DFT results

| Formula | Symmetry | Case | Theory | Remark | Result | lab value |
|---|---|---|---|---|---|---|
| Al3As2Sb | P3m1, No. 156 | - | DFT-PBEsol | - | lattice parameter a 4.129 Å; c lattice constant 10.12 Å | - |
| Cd4STe2Se | Pmm2, No. 25 | Ag at the Cd position (Ag_Cd) (next to 2 Se and 2 Te), 25% Ag | DFT-PBE | - | calculated width of the largest electronic gap close to EF 0.259 eV; calculated HOMO-LUMO gap 0.000 eV | - |
| SnGeSb4Te2S6 | Cm, No. 8 | - | rev-vdW-DF2 | - | ρ 5.139 g/cm^3; ⟨dNN⟩ 2.706 Å; lattice parameter a 26.18 Å; unit-cell parameter b 4.027 Å; c lattice constant 6.911 Å; interaxial angle β in the conventional cell 92.87 ° | - |
| ordered GeI0.5Br1.5 | - | 2D sheet | DFT-HSE06 | - | EA 3.7 eV | - |
| ordered SnS1.25Se0.75 | Cm, No. 8 | 2D sheet, 2 layers | PBE+D3(BJ) | - | ⟨dNN⟩ 2.618 Å; geometric thickness (center to center of the outermost atoms) 9.224 Å; mean layer spacing 5.946 Å | - |
| SnSi2O6 | C2, No. 5 | In at the Sn position (In_Sn), 1 in 4 | DFT-PBE | doubtful: it includes the strain energy of another functional's geometry | energy of substitution 2.3 eV | - |
| boron nitride | F-43m, No. 216 | - | DFT-r2SCAN | - | heat of formation -1.3 eV/atom | formation enthalpy = -266.9 kJ/mol (powder, 298.15 K, fluorine bomb calorimetry) |
| CoNi3Al4 | P4/mmm | Pt substituting for Ni (next to 8 Al and 6 Ni), under +1.5% of biaxial strain in the (001) plane, 8.33% Pt | DFT-PBEsol | - | density of states within about 0.4 eV of the Fermi energy 0.535 states/eV per atom; spin polarisation near the Fermi level -4.71 %; maximum local spin moment 0.215 Bohr magnetons | - |
| TiWTa2Ge4Si4 | C222, No. 21 | - | r2SCAN+rVV10 | - | density of states within about 0.4 eV of the Fermi energy 0.327 states/eV per atom | - |
| ordered CdTe0.25Se0.75 | P-43m, No. 215 | - | DFT-PBEsol | - | bulk modulus B 49 GPa | - |
| NbWReS6 | Cm, No. 8 | - | PBE+D3(BJ) | - | calculated VBM–CBM gap 0.6 eV | - |
| (110)-oriented CoCu3 surface | Pmmm, No. 47 | 8.1 Å film | BLYP | - | density of states within about 0.2 eV of the Fermi energy 0.947 states/eV per atom; spin polarisation near the Fermi level -61.00 %; maximum local spin moment 1.617 Bohr magnetons | - |
| (010)-oriented TaIrSi2 surface | Pmn21, No. 31 | 11.2 Å film | DFT-PBE | - | work function φ 4.3 eV | - |
| MnFeAuAl | F-43m, No. 216 | neutral Mn vacancy (V_Mn), 32-atom cell, from the pure elements | SevenNet-0 (machine-learned potential) | - | formation enthalpy 0.0 eV | - |
| tantalum diselenide | P63/mmc, No. 194 | - | PBE+D3(BJ) | - | density of states within about 0.2 eV of the Fermi energy 0.817 states/eV per atom | - |
| Pb6CdHgSe2Te6 | Imm2 | - | DFT-PBEsol | - | volume per atom 32 A^3/atom | - |
| PtPdSi2 | P21/m, No. 11 | neutral Pd vacancy (V_Pd), 32-atom cell, from the pure elements | PET-OMat-S (machine-learned potential) | - | formation enthalpy 1.7 eV | - |
| HfWC | - | film, in (11-20) orientation,, about 8 Å thick, with Ta for the outermost Hf | rev-vdW-DF2 | - | density of states within about 0.2 eV of the Fermi energy 0.568 states/eV per atom | - |
| cesium iodide | Fm-3m, No. 225 | - | DFT (LDA) | - | calculated VBM–CBM gap 3.9 eV | CsI (B2 (CsCl-type), Pm-3m): band gap = 6.3 eV |
| (11-20)-oriented trigonal lithium niobate surface | - | 10.4 Å film | WC | - | EA 3.6 eV | LiNbO3 (R3c): electron affinity = 1.5 eV |
| SnGeSe2 | Pmc21 | sheet, 3 layers | HSE06@PBE | - | calculated VBM–CBM gap 1.0 eV | - |
| TiO2(B) | C2/m | - | revPBE | doubtful: it includes the strain energy of another functional's geometry | heat of formation -2.9 eV/atom | TiO2 (phase not stated): formation enthalpy = -944 kJ/mol (298 K) |
| magnesium phosphide | P-3m1, No. 164 | neutral Mg vacancy (V_Mg) (6-fold site), 30-atom cell | DFT-r2SCAN | doubtful: the moment doesn't fit the electron count, so bands are partly filled on this k-mesh | calculated width of the largest electronic gap close to EF 1.573 eV; calculated HOMO-LUMO gap 0.000 eV | undoped Mg3P2 (Ia-3): band gap = 1.6 eV (approximate value) |
| (110)-oriented fluorite-type lutetium dihydride surface | - | 3.5 Å film | DFT-PBEsol | - | work function φ 2.6 eV | - |